First-principles data

When tetragonal LaVO4 (-1% [100] uniaxial strain) is calculated with SOGGA, the energy relative to the unstrained cell is 0.965 meV/atom and the uniaxial stress, positive in tension is -1.851 GPa.
When rhombohedral KNbO3 (-4.5% biaxial (11-20) strain at constant perpendicular cell length) is calculated with DD-RSH-CAM, the calculated smallest direct gap is 5.328 eV.
When tetragonal CrPt4Pd3 (No. 139) is calculated with DFT-PBEsol, the net moment is 0.31 μB per atom.
When tetragonal RhIn3 (No. 136) (P = 6 GPa) is calculated with DFT (LDA), the density of states within about 0.4 eV of the Fermi level is 0.290 states/eV per atom.
We ran r2SCAN+D3(BJ) on tetragonal CFN (No. 129) and found that its volume is 17.0 Å³ per atom.
When LaCoAlGa (Cmc21) is calculated with PET-OMat-S (machine-learned potential), the energy of formation is -0.50 eV per atom.
We ran PBEsol+DMFT on tetragonal ZrCrIr6 (No. 123) and found that its largest lasting moment of a d shell in the paramagnet is 0.736 μB, its largest instantaneous moment of a d shell is 2.184 μB and its mass enhancement of the quasiparticles is 1.259.
When MoSSe (Janus 1H monolayer, P3m1) is measured, the optical gap is 1.75 eV (monolayer, 77 K, photoluminescence). When trigonal MoSSe (No. 156) is calculated with HSE06+D3(BJ), the calculated band gap is 1.02 eV.